DFT results

formula & space group & system & experiment & method & remark & highest spin moment of any atom [μ_B] \\
\hline
ZrO2 & P-3m1 & N substituting for O, 16.7% N & - & r²SCAN+D3(BJ) & doubtful & 0.556 \\
Ti$_2$SiGeO$_8$ & #71 & substitutional Er on the Ti site, 1 of 6 replaced & - & PBEsol & - & 3.081 \\
GaAl$_5$AsP$_5$ & #25 & neutral antisite P on the Al sublattice (next to 4 P), supercell size: 24 atoms & - & PBE+D3(BJ) & - & 0.000 \\
Li$_4$CuFeCl$_8$ & #12 & - & - & HSE06 & - & 3.727 \\
perovskite calcium ruthenium trioxide (100) surface & - & film thickness 11.1 Å & - & HSE06+D3(BJ) & - & 1.100 \\
MnBi & P63/mmc & - & ordered moment 3.9 μB (for Mn, at 5 K, by neutron diffraction, on a single crystal) & LDA & - & 3.218 \\
CeCu2Ge2 & I4/mmm, #139 & - & ordered moment 0.77 μB (polycrystal, for Ce, 1.5 K, neutron powder diffraction) & r2SCAN & - & 0.632 \\
KLiMnO$_2$ & #12 & - & - & PBE+U & - & 4.482 \\
Ca$_3$PCl$_3$ & #221 & neutral Cl vacancy defect, supercell size: 28 atoms & - & PBE & - & 0.034 \\
Sc$_{12}$Ga$_4$CN$_{15}$ & #160 & - & - & PBE & doubtful & 0.023 \\
α-titanium trichloride & #148 & ultrathin sheet, 1-layer slab & - & r²SCAN+rVV10 & - & 0.893 \\
Cs$_2$AgAlCl$_6$ & #225 & neutral Cs vacancy defect, supercell size: 40 atoms & - & r2SCAN & - & 0.118 \\